Calculated properties

## Ni2GeO4 (space group Fd-3m), -0.75% biaxial strain in the (001) plane
mBJ results
net moment: 0.57 μB per atom

## TiTaAl2 (space group P4/mmm)
r2SCAN+rVV10 results
density of states within about 0.2 eV of the Fermi level: 0.565 states/eV per atom

## AgCuCl2 (space group P3m1), +2.4% equibiaxial strain in (0001)
RPBE results
volume: 26.4 Å³ per atom

## CaPtGa (space group Pnma)
PET-OMat-S (machine-learned potential) results
volume: 20.4 Å³ per atom
observed: volume 20.14 Å³/atom (diffraction)

## HfTiVN3 (space group I4mm), +1% biaxial strain in the (001) plane
optB88-vdW results
density of states within about 0.2 eV of the Fermi level: 0.541 states/eV per atom

## Sr2AgGaO4 (space group P4/mmm)
MACE-MPA-0 (machine-learned potential) results
lowest optical phonon at the zone centre (negative if imaginary): 56.80 cm⁻¹

## ordered Zr0.5Ti0.5O2 (space group Pnc2)
PBEsol results
energy of formation: -3.31 eV per atom
observed: ZrTiO4 (Pbcn): formation enthalpy -2024.1 kJ/mol (298 K)

## InS (space group P-6m2)
PBE+D3(BJ) results
volume: 26.2 Å³ per atom
observed: InS (Pnnm): volume 23.29 Å³/atom (diffraction)

## Ca2O (space group R-3m), on the lattice of Ca2N
PBE+D3(BJ) results
density of states within about 0.2 eV of the Fermi level: 0.461 states/eV per atom
mean Fermi velocity: 2.816 10⁵ m/s

## LiAlO2 (space group Pna21), with the lattice vectors of LiGaO2
r2SCAN0 results
calculated smallest direct gap: 7.772 eV

## GeSi3C3Sn (space group Pm)
WC results
remark: doubtful: it includes the strain energy of another functional's geometry
energy of formation: 0.28 eV per atom

## hcp Hf
MACE-MPA-0 (machine-learned potential) results
elastic constant C44: 56.66 GPa
Poisson's ratio (Hill average): 0.314
longitudinal speed of sound in a polycrystal: 3.753 km/s
transverse speed of sound in a polycrystal: 1.954 km/s
elastic Debye temperature: 230.9 K
observed: C44 55.7 GPa, Poisson's ratio 0.281 (single crystal, Hill average of measured single-crystal constants), longitudinal speed of sound 3.86 km/s (ultrasonic), transverse speed of sound 2000 m/s, or 2 km/s (hcp), Debye temperature 252 K (99.96% purity)

## Fe2Sn (space group Cmmm)
PBE results
remark: doubtful: it includes the strain energy of another functional's geometry
energy of formation: 0.49 eV per atom

## CdGeN2 (space group P3m1), +1% equibiaxial strain in (0001)
PET-OMat-S (machine-learned potential) results
volume: 14.2 Å³ per atom

## CaCdCoAs2 (space group I-4m2)
r2SCAN results
density of states within about 0.4 eV of the Fermi level: 0.319 states/eV per atom
largest spin moment on one atom: 1.958 μB

## Nb3MoN4 (space group Pm-3m)
PBEsol results
remark: doubtful: it includes the strain energy of another functional's geometry
energy of formation: -1.00 eV per atom

## KNi2O3 (space group C2/m)
PBE+U results
largest spin moment on one atom: 1.750 μB

## LiRuN (space group P63mc)
TPSS results
energy of formation: 0.00 eV per atom

## ZnSiO3 (space group C2/m), uniaxial strain ∥ [010]: -2.25%, transverse dimensions constant
HSE06@PBE results
calculated band gap: 4.86 eV

## Hg2Ag4Cl5Br (space group P3m1)
PET-OMAD-S (machine-learned potential) results
volume: 28.1 Å³ per atom

## ScSi2TaO8 (space group I-4m2)
PBE results
calculated smallest direct gap: 3.815 eV

## CsBaI3 (space group Pm-3m), on the lattice of CsPbI3
PBE results
shear modulus (Hill average): 5.95 GPa
Young's modulus (Hill average): 16.42 GPa
elastic constant C11: 54.96 GPa
elastic constant C12: 6.62 GPa
elastic constant C44: 1.01 GPa

## BaNi2P2O8 (space group R-3), +0.5% biaxial strain in the (10-10) plane
SevenNet-0 (machine-learned potential) results
volume: 12.6 Å³ per atom
observed: unstrained BaNi2P2O8 (R-3): volume 11.91 Å³/atom (diffraction)

## InGa2Sb3 (space group I-4m2), +1.2% equibiaxial strain in (100)
PET-OMAD-S+D3(BJ) (machine-learned potential) results
volume: 29.8 Å³ per atom

## Zr2Ta3NbN6 (space group P-6m2)
r2SCAN results
volume: 11.0 Å³ per atom

## Ca3AsPO8 (space group R3m), +2% axial strain in the [11-20] direction
PBE results
mean electron mass: 0.51 electron masses

## InAlO3 (space group R3m)
PBE results
shear modulus (Hill average): 86.05 GPa
Young's modulus (Hill average): 223.1 GPa
elastic constant C11: 285.5 GPa
elastic constant C12: 141.2 GPa
elastic constant C13: 121.4 GPa

## KSbO3 (space group R-3)
PBE results
energy of formation: -1.57 eV per atom

## CrTaTe4 (space group P2/m), spin polarisation off
rev-vdW-DF2 results
calculated band gap: 0.00 eV

## TiSe (space group P63/mmc)
PBEsol results
density: 6.374 g/cm³
mean distance to the nearest neighbour: 2.573 Å
lattice constant a: 3.360 Å
lattice constant c: 6.759 Å
mean distance from the Se site to its 6 nearest neighbours: 2.573 Å
observed: a = 3.57 Å (hP4)

## SnSi2C3 (space group P3m1)
RPBE+D3 results
calculated smallest direct gap: 1.686 eV

## SiO2 (space group C2), +1% equibiaxial strain in (001)
non-SCC DFTB (tight binding) results
volume: 16.4 Å³ per atom
observed: unstrained SiO2 (P3221): volume 12.56 Å³/atom (diffraction)